According to r2SCAN meta-GGA, PbSi₅ [C2/m] (+1.2% isotropic strain within the (001) plane) has a calculated bandgap energy of 0.25 eV.
According to GGA-PBEsol, Pb₂HgSnTe₄ [P4mm] has a volume of 31.2 Å³ per atom.
At the HSE06 hybrid DFT level, InGaAl2P2Sb2 [P2] (+2.4% biaxial strain in the (001) plane, other dimensions held) shows a mean nearest-neighbour distance of 2.538 Å, a shortest In–neighbor distance in the first coordination shell of 2.621 Å and a maximum distance from In to its first-shell neighbors of 2.778 Å.
According to r2SCAN meta-GGA, ZrMoZn₄ [F-43m] (+1% isotropic strain within the (111) plane) has a calculated bandgap energy of 0.00 eV.
At the rev-vdW-DF2 level, Ca₃Tl₃SeS₂Cl₃ [Cm] shows a calculated bandgap energy of 2.48 eV.
At the WC level, LaAsO4 [I41/amd] shows an enthalpy of formation of -2.28 eV atom⁻¹. In the lab, LaAsO4 (P21/c) shows a formation enthalpy of -1556.9 kJ/mol (298 K).
According to GGA-PBEsol, KTe [Pbam] has a volume of 34.1 Å³ per atom. In experiments on KTe (P63/mmc), the volume is 42.70 Å³/atom (diffraction).
According to HSE06+D3(BJ), SNF [P-42₁c] (under 1 GPa pressure) has a volume of 13.9 Å³ per atom.